Calculated properties

LDA predicts that Ge5Si9 in Imm2 (+3.38% shear strain between [100] and [001]) (remark: doubtful: the gap is so narrow that the bands may be crossed or inverted) has a calculated energy gap of 0.14 eV.
GW (G0W0@PBEsol) predicts that In$_4$Te$_2$SeS in P3m1, No. 156 ((0001) in-plane biaxial strain of +1.5%) has a calculated energy gap of 0.00 eV.
GW (G0W0@PBE) gives defect chalcopyrite HgGa2S4 in I-4 a calculated energy gap of 2.63 eV. When it is measured, the band gap is 2.84 eV.
PBE predicts that SnGeC14 in P-4m2 has a calculated energy gap of 1.68 eV.
HSE06@PBE predicts that Ta$_2$O$_5$ (tantala) in Pbam, No. 55 has a calculated energy gap of 4.76 eV. Experimentally, Ta2O5 (phase not stated) has a band gap of 3.85 eV (crystalline).
PBEsol gives ScTaO4 in P-4m2 (at 4 GPa) a calculated energy gap of 2.47 eV.
PBE0@PBE predicts that LaLuAl$_2$O$_6$ in P$\bar{3}$m1, No. 164 (at a pressure of 12 GPa) has a calculated energy gap of 6.48 eV.
WC gives Na2ZnGe in Cmcm (+3.6% shear strain between [010] and [100]) a calculated energy gap of 0.00 eV.
PBE predicts that YAH (yttrium orthoaluminate) (uniaxially strained by -2.4% along [1$\bar{1}$00]) has a calculated energy gap of 3.79 eV.
PBE predicts that ordered GaP$_{0.5}$As$_{0.5}$ in Pmc2$_1$, No. 26 (uniaxially strained by +2.4% along [010]) has a calculated energy gap of 0.65 eV. Experimentally, unstrained GaP0.5As0.5 (alloy, F-43m) has a band gap of 2.0 eV (300 K).
LDA+SOC gives WNi in P4/mmm, No. 123 a calculated energy gap of 0.00 eV.
HSE06@PBE predicts that cubic cesium lead chloride has a calculated energy gap of 2.78 eV.
PBEsol gives PdNiAgIn$_2$ in P3m1, No. 156 ((0001) in-plane biaxial strain of -1.5%) a calculated energy gap of 0.00 eV.
PBEsol predicts that YScO$_3$ (yttrium scandate) in R$\bar{3}$c, No. 167 has a calculated energy gap of 3.72 eV. Measurements on YScO3 (amorphous) find a band gap of 6.0 eV (film).
PBE gives an atomically thin sheet of ReWSe$_4$ a calculated energy gap of 0.00 eV.
PBEsol gives Co3NiSi8 in Pmmm (+1.5% uniaxial strain along [100]) a calculated energy gap of 0.00 eV.